CdZnSSe (space group Pmn21, No. 31) was studied in DFT (PBEsol), where its calculated E_gap equals 1.13 eV. Measurements on Cd0.5Zn0.5S0.5Se0.5 (wurtzite, P63mc) find a band gap of 2.43 eV (film, 300 K, optical transmission).
Within WC, the Ca(Ba) defect (site 2 of 2) in Ba3ZrFe2O9 (space group P-3m1, No. 164) (1-in-9 replacement) (remark: doubtful: the cells may differ in a second way, such as a distortion that only some of them made, so their differences needn't come from the stated change) is found to have a maximum site-projected spin moment of 3.735 μ_B.
Within PET-OMat-S (machine-learned potential), the Mn(Rh) defect in Mg2RhAu (space group Fm-3m, No. 225) (1-in-8 replacement) is found to have a substitution energy of 1.63 eV.
Within PET-MAD-S 1.6+D3(BJ) (machine-learned potential), a sheet of Sb2SeTe2 (space group P21/m) (1 layer) is found to have a cleaving energy of 0.33 J/m2.
Within DFT (PBEsol), a (0001) surface slab of CaAu3Zn3 (film thickness ~10 Å, plane indexed on the ordered lattice) is found to have a work function φ of 3.41 eV.
Within r²SCAN+SOC, the neutral V(Pt) defect (5-fold site) in Ca2TaPt3Ge4 (space group P-4m2, No. 115) (cell size N_atoms = 30) is found to have a mean density of states in a window of roughly ±0.4 eV centred on EF of 0.387 states/eV per atom.
NaAuCo2O4 (space group C2/m, No. 12) was studied in HSE06 hybrid DFT, where its atomic volume equals 10.9 A^3/atom.
An ultrathin sheet of diindium pentatelluride (In2Te5) (space group C2/m, No. 12) (4 ML) was studied in HISS, where its EA equals 3.97 eV.
The K(Ca) defect in calcium oxide (CaO) (1-in-16 replacement) was studied in r2SCAN meta-GGA, where its calculated largest Eg near the Fermi energy equals 4.237 eV and its calculated energy separation between the highest filled and lowest empty states equals 0.000 eV. Experiment gives undoped CaO (Fm-3m) a band gap of 7.0 eV.
Within SCAN, a (010)-oriented surface of PbSn2Te3 (space group Immm, No. 71) (film 6.3 angstroms in thickness) is found to have a calculated E_gap of 0.78 eV.
Within r2SCAN meta-GGA, a (110)-oriented surface of V2MoMn (space group F-43m, No. 216) (film 10.4 angstroms in thickness) is found to have a surface formation energy of 3.09 J/m2.
A (111) surface slab of Sr2Rh (t ≈ 8 Å, outermost Sr atoms replaced with Na) was studied in HSE06+BSE, where its ground-state direct-exciton binding energy equals 0.283 eV.
MnPdCo6 (space group P-6m2, No. 187) was studied in DFT (PBEsol), where its atomic volume equals 11.2 A^3/atom.
Within r²SCAN+D3(BJ)-ATM, ordered BaSe0.8Te0.2 (space group Immm, No. 71) (remark: doubtful: it includes the strain energy of another functional's geometry) is found to have a ΔEf of -2.34 eV atom⁻¹.
The Ta(Ca) defect in CaPd2Sb (space group Pnma, No. 62) (1-in-8 replacement) was studied in DFT-LDA, where its mean density of states in a window of roughly ±0.4 eV centred on EF equals 0.364 states/eV per atom.
A (010)-oriented surface of MgAgInSe3 (space group Cm, No. 8) (film 4.2 angstroms in thickness) was studied in LAK, where its ionization potential (IP) equals 5.91 eV.